Within r²SCAN, ordered Pt2CuIn0.5Ga0.5 in I4/mmm, #139 is found to have a N(E) within ~0.4 eV of EF of 0.238 states/eV per atom, a VRH shear modulus G of 73.31 GPa, a VRH Young's modulus of 196.1 GPa, an enthalpy of mixing ΔH_mix from the P4/mmm end members Pt2CuGa and Pt2CuIn of 23.01 meV per atom, a Poisson's ratio νH in the Hill approximation of 0.337 and a longitudinal wave speed cL in a polycrystal of 4.410 km/s.
Within HSEsol+SOC, CaLaIrZn in C2, #5 is found to have a N(E) within ~0.4 eV of EF of 0.532 states/eV per atom.
Within PET-OMAD-S (machine-learned potential), Cu2ZrTeS2 in C2/m, #12 is found to have a VRH shear modulus G of 22.09 GPa, a VRH Young's modulus of 57.94 GPa, a highest Gamma-point phonon wavenumber of the calculated cell of 354.3 cm-1, an enthalpy of mixing ΔH_mix from the C2/m end members Cu2ZrTe3 and Cu2ZrS3 of 23.34 meV per atom, a Poisson's ratio νH in the Hill approximation of 0.312 and a longitudinal wave speed cL in a polycrystal of 3.741 km/s.
A neutral Nb vacancy in Nb2RhAl3 in P63/mmc (36-atom cell) was studied in r²SCAN, where its mean radial shift ⟨Δr⟩ of the defect's first neighbours (negative if inward) equals 0.015 Å and its maximum displacement of a host atom from its unrelaxed position equals 0.069 Å.
A two-dimensional crystal of ordered GaSe0.5S0.5 in P2/m, #10 (1 layer) was studied in HSE06+D3(BJ), where its electron affinity equals 3.45 eV.
NbVFe2 in P4/mmm was studied in LDA, where its magnetic moment equals 0.00 μB/atom.
YRu4P12 in Im-3, #204 was studied in HISS, where its N(E) within ~0.4 eV of EF equals 0.131 states/eV per atom.
V_Ta (q = 0) in TaWCr2 in Fm-3m, #225 (32-atom cell, from the pure elements) was studied in PET-OMat-S (machine-learned potential), where its E_form equals 4.35 eV.
Ta2NbVO10 in P-4m2, #115 was studied in TPSS, where its heat of formation equals -2.62 eV atom⁻¹.
The (11-20) surface of Mg2Zn3STe4 in R3m (4.3 Å film) was studied in HSEsol, where its electron affinity equals 2.76 eV.
Within HSE06, As_Bi in AuInBi in C2/m, #12 (1 in 8) is found to have a N(E) within ~0.4 eV of EF of 0.324 states/eV per atom.
Within r2SCAN+D3(BJ), Pt_Pd (10-fold site) in ordered PdGe0.5Si0.5 in P4mm, #99 (1 in 16) is found to have a N(E) within ~0.4 eV of EF of 0.248 states/eV per atom.
N_O in CrGaB2O6 in R-3, #148 (1 in 24) was studied in EV93, where its total magnetic moment per cell equals 11 Bohr magnetons and its largest atomic spin magnetic moment equals 2.858 Bohr magnetons.
Cu_Si in Bi4Si3O12 in I-43d, #220 (1 in 6) was studied in HSE06, where its theoretical maximum bandgap in the neighbourhood of the Fermi energy equals 3.080 eV, its theoretical ε(lowest unoccupied) − ε(highest occupied) equals 0.000 eV, its total magnetic moment per cell equals 1 Bohr magnetons and its largest atomic spin magnetic moment equals 0.103 Bohr magnetons. In the lab, undoped Bi4Si3O12 (I-43d) shows an optical gap of 4.35 eV (single crystal, transmission cut-off wavelength).
The (010) surface plane of TiCoNi2Al2 in Cmmm, #65 (18.6 Å film) was studied in r²SCAN, where its surface energy γ equals 1.53 J m⁻².
The (001) surface of LaSn in Cmcm (6.6 Å film) was studied in HSE06, where its theoretical electronic band gap equals 0.00 eV.